crystal  symmetry  observed  functional  remark  result
rutile ruthenium dioxide  -  highest zone-centre phonon 715 cm⁻¹ (rutile, B2g, highest of Raman-active modes only, Raman scattering)  LDA  without LO-TO splitting  top zone-centre optical mode 740 cm-1
GdCd4O(BO3)3  Cm, No. 8  -  r2SCANh  in its own antiferromagnetic order  total magnetic moment per atom 0.0 μB per atom
hawleyite (cadmium sulfide)  -  formation enthalpy -147.6 kJ/mol, or -0.7651 eV/atom (powder, 298 K, oxide melt drop solution calorimetry)  revTPSS  -  heat of formation -0.6 eV atom⁻¹
B2 cesium iodide  -  longitudinal speed of sound 2.212 km/s (CsCl structure, polycrystal, derived from elastic constants and density, VRH average), transverse speed of sound 1.276 km/s (CsCl type, 286 K, Hill average from single-crystal constants, ultrasonic pulse), Debye temperature 115 K (from elastic constants)  r²SCAN  -  longitudinal sound speed c_l 2.24 km s⁻¹; shear wave velocity 1.30 km s⁻¹; characteristic Debye temperature Θ 117 K
Ni2VGa  Fm-3m, No. 225  volume 12.23 Å³/atom (diffraction)  GGA-PBEsol  -  volume 12 Å³ per atom
BaCuSeF  P4/nmm, No. 129  band gap 3.0 eV (298 K, bulk sample, undoped)  optB88-vdW  -  calculated E_g^dir 1.51 eV
spinel magnesium chromite  -  formation enthalpy -1784.1 kJ/mol (298 K)  LDA  -  heat of formation -2.4 eV atom⁻¹
TmAu3  Pmmn  -  rVV10  -  heat of formation -0.7 eV atom⁻¹